First-principles data

When cubic Rb3As (rubidium arsenide) (space group Fm-3m, cubic) is calculated with AM05 (remark: without LO-TO splitting), the highest zone-center phonon frequency is 79 cm⁻¹.

When trigonal NaLiCdO2 (space group P3m1, trigonal) is calculated with RPA@r²SCAN, the formation energy is -1.55 eV per atom.

When rhombohedral HgSc4As4Se (space group R3m, rhombohedral) is calculated with r2SCAN meta-GGA, the mean electron effective mass is 3.15 electron masses.

We ran DFT (PBEsol) on tetragonal Ag2La3In (space group P4/mmm, tetragonal) and found that its resistivity times mean free path, ρλ (along c) is 16.68 10⁻¹⁶ Ω m², its Poisson's ratio (Hill average) is 0.387, its longitudinal speed of sound in a polycrystal is 3.138 km/s, its transverse speed of sound in a polycrystal is 1.350 km/s and its elastic Debye temperature is 150.6 K.

When tetragonal Cs2GeCl4Br2 (space group I4/mmm, tetragonal) is calculated with DFT-LDA, the elastic constant C33 is 24.22 GPa, the elastic constant C44 is 12.82 GPa, the Poisson's ratio (Hill average) is 0.282, the longitudinal speed of sound in a polycrystal is 2.759 km/s, the transverse speed of sound in a polycrystal is 1.520 km/s and the elastic Debye temperature is 165.6 K.

When SrGa2P2 (space group R-3m) is calculated with HSE06 hybrid DFT, the lowest optical phonon at the zone centre (negative if imaginary) is 86.84 cm⁻¹.

When cubic Ta3Ni (space group Pm-3n, cubic) is calculated with HSE06 hybrid DFT, the calculated band gap is 0.00 eV.

When tetragonal CoNiTe2O2 (space group P4mm, tetragonal) (+2.4% biaxial strain in the (001) plane) is calculated with r2SCAN meta-GGA (remark: doubtful: the cells may be in different spin or electronic states, so their differences needn't come from the stated change), the net magnetic moment is 0.75 μB per atom.

We ran HSEsol on In4P3Sb (space group R3m) (on the lattice of In4As3Sb) and found that its calculated band gap is 0.00 eV.

We ran HISS on tetragonal In2SbS (space group P4/mmm, tetragonal) (remark: doubtful) and found that its mean Fermi velocity is 11.14 10⁵ m/s.

We ran HISS on Pd4InGaAl4 (space group C2/m) (at 3 GPa) and found that its calculated band gap is 0.00 eV.

When TaSi (space group Pnma) is calculated with HSE06 hybrid DFT, the density of states within about 0.2 eV of the Fermi level is 0.406 states/eV per atom.

We ran rVV10 on trigonal WVSe2Te2 (space group P3m1, trigonal) and found that its lowest optical phonon at the zone centre (negative if imaginary) is 20.44 cm⁻¹.

We ran PET-OMat-S (machine-learned potential) on CrTi2SiC4 (space group P3m1) and found that its bulk modulus is 169 GPa.

When tetragonal AgPtPd2 (space group P4/mmm, tetragonal) (on the lattice of MgPtPd2) is calculated with HSE03, the calculated band gap is 0.00 eV.

We ran DFT-LDA on alpha-lithium oxide (+6.75% shear strain between [001] and [110]) (remark: without LO-TO splitting) and found that its highest zone-center phonon frequency is 575 cm⁻¹. Experimentally, unstrained Li2O (antifluorite, Fm-3m) has a highest zone-centre phonon of 520 cm⁻¹ (powder, Raman spectroscopy).

When monoclinic CsAgCdO2 (space group C2/m, monoclinic) is calculated with CAM-B3LYP, the elastic Debye temperature is 156.2 K.

When rhombohedral ordered In0.5Al0.5P (space group R3m, rhombohedral) (+1% biaxial strain in the (11-20) plane) is calculated with r2SCAN meta-GGA, the strain normal to the (11-20) plane is -0.627 %.

When rhombohedral CaZrN2 (space group R-3m, rhombohedral) (at 4 GPa) is calculated with SevenNet-0 (machine-learned potential) (remark: without LO-TO splitting), the highest zone-center phonon frequency is 579 cm⁻¹.

We ran DFT (PBEsol) on ilmenite NiTiO3 (space group R-3) (remark: not the ground state; without LO-TO splitting) and found that its highest zone-center phonon frequency is 659 cm⁻¹. Measurements on it find a highest zone-centre phonon of 705 cm⁻¹ (powder, Raman spectroscopy).

When B1 zirconium nitride is calculated with DFT (PBEsol), the density of states within about 0.4 eV of the Fermi level is 0.307 states/eV per atom, the shear modulus (Hill average) is 157.5 GPa, the Young's modulus (Hill average) is 395.7 GPa, the elastic constant C11 is 593.7 GPa, the elastic constant C12 is 109.0 GPa and the elastic constant C44 is 117.2 GPa. Measurements on ZrN (Fm-3m) find a shear modulus of 157 GPa (cubic rocksalt), a Young's modulus of 510 GPa (fcc), a C11 of 471 GPa (295 K, neutron scattering), a C12 of 88 GPa (295 K, neutron scattering) and a C44 of 138 GPa (rock salt).

When monoclinic Nb10CoRh (space group C2/m, monoclinic) (+1.5% biaxial strain in the (100) plane) is calculated with DFT (PBEsol) (remark: without LO-TO splitting), the highest zone-center phonon frequency is 251 cm⁻¹.

When rhombohedral Mg2Zn3S4Te (space group R3m, rhombohedral) (-0.75% biaxial strain in the (0001) plane) is calculated with r2SCAN meta-GGA, the lowest optical phonon at the zone centre (negative if imaginary) is 29.41 cm⁻¹.

When Cu2AlGaCl8 (space group C2) is calculated with HSE06 hybrid DFT, the formation energy is -1.23 eV per atom.

We ran r²SCAN+SOC on tetragonal BaIn2Se4 (space group I422, tetragonal) and found that its hole mass (harmonic mean over directions) is 0.700 m_e.

When tetragonal Mg3CuAg2 (space group P4/mmm, tetragonal) is calculated with HSE06 hybrid DFT, the density of states within about 0.2 eV of the Fermi level is 0.263 states/eV per atom.

When rhombohedral Ba4MgS5 (space group R-3m, rhombohedral) (on the lattice of Ba4MgSe5) is calculated with r2SCAN meta-GGA (remark: without LO-TO splitting), the highest zone-center phonon frequency is 264 cm⁻¹.

We ran EAM (force field) on trigonal Pt3Au2 (space group P-3m1, trigonal) and found that its lowest optical phonon at the zone centre (negative if imaginary) is 39.50 cm⁻¹.

We ran DFT (PBEsol) on monoclinic Rb2PdHg2Cl8 (space group C2/m, monoclinic) (+2.25% shear strain between [010] and [001]) and found that its energy relative to the unstrained cell is -0.056 meV/atom and its shear stress is 0.019 GPa.

When trigonal Bi4P2Se3 (space group P-3m1, trigonal) is calculated with DFT-LDA, the elastic constant C33 is 71.70 GPa, the elastic constant C44 is 45.17 GPa and the Poisson's ratio (Hill average) is 0.225.

When orthorhombic CdHgZnS3 (space group Pmm2, orthorhombic) is calculated with DFT (PBEsol) (remark: without LO-TO splitting), the highest zone-center phonon frequency is 314 cm⁻¹.

We ran PET-OMAD-S (machine-learned potential) on orthorhombic Cd3S2Se (space group Immm, orthorhombic) and found that its volume is 20.6 Å³ per atom.